Computed values

[r2SCAN+rVV10] CaPdBN in P4/nmm, +2% biaxial strain in the (110) plane: theoretical band-gap energy = 0.0 eV
[rev-vdW-DF2] SnGe5N8 in #216: theoretical band-gap energy = 1.3 eV
[PET-MAD-S 1.6 (machine-learned potential)] Zn6Si2NF in Fm-3m: formation energy per atom = 0.2 eV atom⁻¹
[DFT (r2SCAN)] Sn2CuCo in #164: mean density of states in a window of roughly ±0.2 eV centred on E_F = 0.587 states/eV per atom, average Fermi velocity = 6.068 10⁵ m/s
[rSCAN] ε-niobium nitride in #194 (remark: doubtful: differences from other cells or methods may come from unequal k-meshes, smearings or other settings): average volume per atom = 11 Å³/atom; vs measured: NbN (Fm-3m): volume 10.57 Å³/atom (diffraction)
[hybrid DFT (HSE06)] antiferrodistortive strontium titanate, (110) biaxial strain, ε = +0.75%: average volume per atom = 12 Å³/atom; vs measured: unstrained SrTiO3 (I4/mcm): volume 11.84 Å³/atom (diffraction)
[r2SCAN+rVV10] Bi4Pb4Se5Te5 in #6, (001) biaxial strain, ε = +0.8%: strain-induced change in total energy = 0.879 meV per atom, direction-averaged in-plane stress σ_ip (positive for tension) = 0.568 GPa
[LDA (VWN)] Cr5Ru3 in Cmmm: net magnetic moment μ = 0.0 μB/atom
[rev-vdW-DF2] AgF2 in Immm: average volume per atom = 14 Å³/atom; vs measured: AgF2 (Pbca): volume 13.59 Å³/atom (diffraction)
[mBJ] Bi3Ba4LiO12 in #229, -1% strain applied along the [111] axis: theoretical lowest direct band-gap energy E_dir = 1.910 eV
[DFT (r2SCAN)] PtCo3 in #187: mean density of states in a window of roughly ±0.2 eV centred on E_F = 0.751 states/eV per atom, average Fermi velocity = 3.778 10⁵ m/s, spin polarization near the Fermi level = -61.58 %, highest spin moment of any atom = 2.006 μB
[hybrid DFT (HSE06)] GaIn5P4Sb2 in #25, (010) biaxial strain, ε = +1.6%: theoretical band-gap energy = 0.3 eV